Calculated properties

When the (110) surface of gamma-CuBr (F-43m) (15.8 Å film) is calculated with revPBE+U (remark: doubtful: the cells may differ in a second way, such as a distortion that only some of them made, so their differences needn't come from the stated change), the VBM depth below vacuum is 5.53 eV. We ran r2SCAN+D3(BJ) on a 2D sheet of hafnium zirconium titanium selenide (HfZr2TiSe8) (P2/m, No. 10) (1L) and found that its VBM depth below vacuum is 5.78 eV. When a (010)-oriented ordered Ta0.5Nb0.5P surface (Pc, No. 7) (14.1 Å thick film) is calculated with r2SCAN, the VBM depth below vacuum is 3.89 eV. We ran r2SCAN+rVV10 on a 2D sheet of SrBiS2F (P4/nmm, No. 129) (2-layer) and found that its VBM depth below vacuum is 5.31 eV. When the (100) surface of KAg2AsO4 (I-42m) (14.7 Å film) is calculated with PBE+D3, the VBM depth below vacuum is 5.24 eV. When the (001) surface of orthorhombic Bi2Se3 (Pnma) (17.1 Å film) is calculated with HSE06@PBE, the VBM depth below vacuum is 5.69 eV. We ran HSE06 on a (110)-oriented half-Heusler LuNiSb surface (F-43m, No. 216) (4.4 Å thick film) and found that its VBM depth below vacuum is 3.60 eV. We ran optB88-vdW on a 2D sheet of P-Cu2WS4 (1L) and found that its VBM depth below vacuum is 5.94 eV. When a 2D sheet of WSTe (P6_3mc, No. 186) (1L) is calculated with r2SCAN (remark: doubtful), the VBM depth below vacuum is 4.47 eV. When a (100)-oriented ordered Ga0.5Al0.5N surface (P-4m2, No. 115) (11.0 Å thick film) is calculated with LDA, the VBM depth below vacuum is 5.90 eV. We ran PBE on a (11-20)-oriented GaBAs2 surface (R3m, No. 160) (3.7 Å thick film) and found that its VBM depth below vacuum is 5.46 eV. When the (010) face of scandium copper indium oxide (ScCu2InO4) (C2/m, No. 12) (8.1 Å thick film) is calculated with PBEsol, the VBM depth below vacuum is 4.43 eV. We ran PBEsol on a (110)-oriented beta-SiC surface (H-terminated 12.3 Å slab) and found that its VBM depth below vacuum is 5.06 eV. When a (110)-oriented ordered Mg0.5Zn0.5O surface (P4/mmm, No. 123) (4.2 Å thick film) is calculated with PBEsol, the VBM depth below vacuum is 4.62 eV. When a 2D sheet of Bi2Sb2Se3Te3 (Cm, No. 8) (1L) is calculated with PBE+D3(BJ) (remark: doubtful), the VBM depth below vacuum is 5.60 eV. We ran PBE on a (11-20)-oriented ilmenite-type MgSnO3 surface (7.9 Å thick film) and found that its VBM depth below vacuum is 6.80 eV. When a (010)-oriented ordered Hf0.5Ti0.5O2 surface (Pc, No. 7) (15.0 Å thick film) is calculated with PBEsol, the VBM depth below vacuum is 7.45 eV. When a 2D sheet of MoSSe (P6_3mc, No. 186) (2-layer) is calculated with PBE+D3(BJ) (remark: doubtful), the VBM depth below vacuum is 4.46 eV. When a (11-20)-oriented CdZrCSe surface (P3m1, No. 156) (6.0 Å thick film) is calculated with PBE, the VBM depth below vacuum is 3.55 eV. We ran LDA on a (001)-oriented wolframite-type ScTaO4 surface (P2/c, No. 13) (5.1 Å thick film) and found that its VBM depth below vacuum is 7.16 eV. When a 2D sheet of BAs (P6_3/mmc, No. 194) (1L) is calculated with LDA, the VBM depth below vacuum is 5.02 eV. When a (001) film of Ba2SnO4 (about 13 Å thick) is calculated with PBEsol, the VBM depth below vacuum is 3.78 eV. We ran PBE on the (11-20) surface of Zn2STe (R3m) (8.1 Å film) and found that its VBM depth below vacuum is 5.45 eV. When a 2D sheet of Sb2Se2Te (R3m, No. 160) (1L) is calculated with LDA (remark: doubtful), the VBM depth below vacuum is 5.19 eV. Experimentally, the (110) surface of ZnS (F-43m) has an ionisation energy of 7.5 eV ((110) face, photoemission). We ran r2SCAN on a (110)-oriented zinc-blende ZnS surface (F-43m, No. 216) (5.7 Å thick film) and found that its VBM depth below vacuum is 6.23 eV. As measured, ZnO (P63mc) has an ionisation energy of 8 eV (approximate). We ran LDA on the (100) surface of ZnO (P42/mnm) (5.6 Å film) and found that its VBM depth below vacuum is 5.67 eV. We ran PBE on the (100) surface of HgCd2SeTe2 (I-4m2) (6.9 Å film) and found that its VBM depth below vacuum is 5.17 eV. When a 2D sheet of ordered GaTe0.5Se0.5 (P3m1, No. 156) (2-layer) is calculated with PBE+D3(BJ) (remark: doubtful), the VBM depth below vacuum is 5.46 eV. As measured, GaSe (P-6m2) has an ionisation energy of 5.4 eV (ultraviolet photoemission in ultrahigh vacuum). When a 2D sheet of beta-GaSe (3-layer) is calculated with rev-vdW-DF2, the VBM depth below vacuum is 5.51 eV. When a (010)-oriented m-HfO2 surface (10.4 Å thick film) is calculated with PBEsol, the VBM depth below vacuum is 3.64 eV. When the (11-20) face of magnesium beryllium arsenide (MgBe2As2) (P-3m1, No. 164) (3.8 Å thick film) is calculated with r2SCAN, the VBM depth below vacuum is 5.54 eV. When the (11-20) surface of InAlO3 (R3m) (9.7 Å film) is calculated with HSE06@PBE, the VBM depth below vacuum is 6.95 eV.